## BaPb3Se4 [Pm-3m]
PBEsol results
electron band mass: 0.12 m₀

## B3 aluminum monophosphide, +0.5% isotropic strain within the (001) plane
PBEsol results
lowest Γ-point phonon frequency excluding acoustic modes (imaginary reported as negative): 431.4 1/cm
mean κ_lat (T = 300 K): 85.50 W/(m·K)
basal-plane (⊥ c) lattice thermal conductivity at T = 300 K: 86.74 W/(m·K)
κph ∥ c at 300 K: 83.02 W/(m·K)
lattice thermal conductivity (κxx + κyy + κzz)/3 at 300 K with one isotope per element: 85.50 W/(m·K)
measured: unstrained AlP (F-43m): thermal conductivity 0.9 W/(cm K) (300 K); unstrained AlP (sphalerite, F-43m): thermal conductivity 92 W/(m K) (300 K)

## rubidium dichloroiodate [R-3m], in the CsICl2 lattice
r2SCAN results
hole conductivity effective mass (directional harmonic mean): 1.522 m₀

## NaNbS2 [P63/mmc], -1% [0001] uniaxial strain
r2SCAN results
hole conductivity effective mass (directional harmonic mean): 0.608 m₀

## GaAlP2 [P-4m2]
LDA+SOC results
hole conductivity effective mass (directional harmonic mean): 0.274 m₀

## rock-salt TiC [Fm-3m]
PBEsol results
electrical resistivity at 300 K: 12.4 μΩ cm
measured: resistivity 60 μΩ cm (NaCl type)

## CdCl2-type cadmium dibromide, +1.5% [11-20] uniaxial strain
PET-OMat-S+D3(BJ) (machine-learned potential) results
average volume per atom: 29.4 Å3/atom

## B2 MgSc
PBEsol results
electrical resistivity at 300 K: 26.6 μΩ cm

## Mg2Si [Fm-3m], +1.5% uniaxial strain along [001]
WC results
average volume per atom: 21.8 Å3/atom
measured: unstrained Mg2Si (Fm-3m): volume 21.22 Å³/atom (diffraction)

## SrAl2 [Fd-3m], in the LaAl2 lattice
PET-OMAD-S (machine-learned potential) results
remark: without LO-TO splitting
highest-frequency Γ mode without LO–TO splitting: 324 1/cm

## C [Fd-3m], -2% biaxial strain in the (001) plane
PBEsol results
static refractive index n(0) averaged over directions: 2.414
linear birefringence (e-ray index minus o-ray index): 0.059
measured: unstrained C (diamond, Fd-3m): refractive index 2.4 (optical); unstrained C (graphite, P63/mmc): size of the birefringence 0.5 (single crystal)

## Al4PN3 [R3m]
r2SCAN results
heat of formation: -1.16 eV/atom

## sphalerite zinc monoselenide
PBE results
theoretical electronic band gap: 1.08 eV
measured: band gap 2.67 eV (cubic, 300 K)

## Cu [Fm-3m]
PBE results
mean density of states in a window of roughly ±0.2 eV centred on EF: 0.304 states/eV per atom
Fermi-surface average of vF: 10.91 10⁵ m/s
polarization-averaged intraband plasma energy: 8.938 eV
directionally averaged resistivity–mean free path product: 6.761 10⁻¹⁶ Ω m²
measured: plasma energy 8.4 eV (300 K, infrared Drude fit)

## α-GeTe [R3m], -1% biaxial strain in the (0001) plane
PET-OMAD-S (machine-learned potential) results
lowest Γ-point phonon frequency excluding acoustic modes (imaginary reported as negative): 85.64 1/cm

## silver antimony ditelluride [R-3m]
PBE results
remark: doubtful
mean density of states in a window of roughly ±0.2 eV centred on EF: 0.249 states/eV per atom

## WGeSi [I4mm]
revPBE results
mean density of states in a window of roughly ±0.2 eV centred on EF: 0.146 states/eV per atom

## lead monotelluride [P-6m2]
PET-OMAD-S (machine-learned potential) results
average volume per atom: 33.8 Å3/atom
measured: PbTe (Fm-3m): volume 33.90 Å³/atom (diffraction)

## β-trilithium nitride
PBEsol results
crystal density: 1.716 g/cc
average distance from each atom to its closest neighbor: 2.042 Å
lattice constant a: 3.524 Å
c: 6.270 Å
average N-site bond length (11 nearest neighbors): 2.185 Å
measured: a = 3.552, c = 6.311 Å (β); Li3N (phase not stated): density 1.27 g/cm³ (hexagonal)

## TiSi3C4 [P-4m2]
PBEsol results
lattice constant a: 3.126 Å
c: 8.976 Å
crystal density: 3.411 g/cc
average distance from each atom to its closest neighbor: 1.906 Å
shortest Si–X distance (X in the first shell): 1.886 Å
maximum first-shell Si–neighbour separation r_max: 1.907 Å

## ZnAlInSe4 [I-4]
rev-vdW-DF2 results
electron band mass: 0.14 m₀

## TaSiB2 [R-3m], in the TaSiC2 lattice
PBEsol results
average distance from each atom to its closest neighbor: 2.098 Å
average B-site bond length (6 nearest neighbors): 2.134 Å

## L12 YPt3 [Pm-3m], +2% biaxial strain in the (001) plane
PET-OMAD-S (machine-learned potential) results
lowest Γ-point phonon frequency excluding acoustic modes (imaginary reported as negative): 107.2 1/cm

## hexagonal close-packed elemental ruthenium, P = 6 GPa
PBEsol results
relative change in volume ΔV/V0: -1.637 %

## InB3N4 [P-43m]
PBE results
remark: doubtful
hole conductivity effective mass (directional harmonic mean): 0.968 m₀

## Mg3Be [P63/mmc]
PBEsol results
bulk modulus: 49 GPa

## AuGa2 [Fm-3m], -1.2% uniaxial strain along [001]
PBEsol results
electrical resistivity at 300 K: 9.5 μΩ cm
measured: unstrained AuGa2 (Fm-3m): resistivity 13 μΩ cm (295 K, quoted from Jan et al.)

## ZrV2B6 [R-3m]
PBEsol results
mean density of states in a window of roughly ±0.4 eV centred on EF: 0.399 states/eV per atom
Voigt–Reuss–Hill shear modulus: 225.2 GPa
Young's modulus (Voigt–Reuss–Hill average): 529.2 GPa
ω_max(Γ) of the simulation cell: 935.7 1/cm
mixing energy relative to ZrB2 and VB2 in the P6/mmm structure: 98.20 meV/atom
Poisson's ratio νH in the Hill approximation: 0.175

## GaBP2 [P3m1], P = 6 GPa
LDA results
remark: doubtful: the gap is so narrow that the bands may be crossed or inverted
theoretical direct band gap: 1.118 eV

## NbTa3 [P4/mmm]
PBEsol results
bulk modulus: 202 GPa

## zincblende cadmium monosulfide, -3.6% isotropic strain within the (001) plane
revTPSS results
average volume per atom: 25.2 Å3/atom
measured: unstrained CdS (F-43m): volume 24.81 Å³/atom (diffraction)

## AlWC2 [P-6m2]
r2SCAN results
remark: doubtful
e-ph coupling constant: 0.357